Calculated properties

formula & space group & method & result & expt. \\
\hline
orthorhombic platinum monosilicide (PtSi) & Cmcm & r²SCAN & plasma frequency 4.25 eV; rms Fermi velocity 6.48 ×10⁵ m/s; resistivity times mean free path 19.9 ×10⁻¹⁶ Ω m²; lowest plasma frequency 3.68 eV; highest plasma frequency 4.90 eV; resistivity times mean free path along best axis 15.6 ×10⁻¹⁶ Ω m² & PtSi (Pnma): plasma energy = 3.69 eV (film, IR ellipsometry) \\
orthorhombic CuNiMg$_{6}$ & Amm2 & r²SCAN & electrons per atom (filled shells, Ni 3d) 9.1; band centre from the Fermi level (filled shells, Ni 3d) -1.33 eV; electrons per atom (filled shells, Cu 3d) 9.9; band centre from the Fermi level (filled shells, Cu 3d) -3.09 eV & - \\